First-principles data

Calculations on substitutional K on the La site (K_La) in SrLaCu2Sb2 (space group P-3m1, no. 164) (site fraction 1/4) with HSE yield a substitution energy of 1.96 eV. With GGA-PBEsol, we obtain for substitutional Hf on the Nb site (Hf_Nb) (14-fold site) in Nb3N (space group Pnma, no. 62) (site fraction 1/24) a density of states within about 0.4 eV of the Fermi level of 0.549 states/eV per atom. With LDA, we obtain for a neutral Sc self-interstitial (Sc_i) in Sc4InN3 (space group P63/mmc, no. 194) (48-atom supercell) a density of states within about 0.4 eV of the Fermi level of 0.297 states/eV per atom. Calculations on a (110)-oriented surface of CuPtSb (space group F-43m, no. 216) (6.4 Å thick film) with r²SCAN+SOC yield a density of states within about 0.2 eV of the Fermi level of 0.383 states/eV per atom. With PET-OMat-S (machine-learned potential), we obtain for Ru7Rh5 (space group P-6m2, no. 187) an energy of formation of 0.00 eV per atom. With HSE, we obtain for In3S4 (space group Fd-3m, no. 227) a volume of 24.1 Å³ per atom. In experiments on it, the volume is 22.02 Å³/atom (diffraction). With MS1, we obtain for the (100) surface of Mg2Pd2In3 (space group C2/m) (13.7 Å film) (remark: doubtful: it includes the strain energy of another functional's geometry) a surface energy of 0.99 J/m². With r²SCAN, we obtain for a (010)-oriented surface of SrAgBi (space group Pnma, no. 62) (9.9 Å thick film) (remark: doubtful: so small a gap may close between the k-points) a calculated band gap of 0.06 eV. Calculations on a neutral Zn antisite on the Cd site (Zn_Cd) in a sheet of CdZn2Se3 (36-atom supercell) with LDA yield an ionization potential of 6.04 eV. Calculations on Li2CaGe (space group Fm-3m, no. 225) with r²SCAN yield a lattice constant a of 6.589 Å. Calculations on Nb4O5 (space group P42/nmc, no. 137) with HSE03 yield a density of states within about 0.4 eV of the Fermi level of 0.209 states/eV per atom. With r²SCAN, we obtain for Nb substituting for V in VRuPtNi (space group Pmmm) (1 in 8) a substitution energy of -0.34 eV.